First-principles data

In the lab, NdScO3 (Pnma) shows a refractive index of 2.15 (film, ellipsometry at 400 nm). When NdScO3 (Pnma) is calculated with revPBE+D3 (remark: of the electrons alone, at long wavelengths), the refractive index is 2.21 and the birefringence δ is 0.0606.
When double perovskite WCoBa2O6 is calculated with PBE0, the formation energy from the elements is -2.5 eV atom⁻¹.
Experimentally, MgCO3 (R-3c) has a volume of 9.32 Å³/atom (diffraction). We ran r²SCAN+D4 on magnesite (MgCO3) (R-3c) and found that its cell volume per atom is 9 Å³/atom.
We ran BEEF-vdW on vacancy-ordered double perovskite Rb2TeBr6 (Fm-3m) and found that its formation energy from the elements is -1.1 eV atom⁻¹.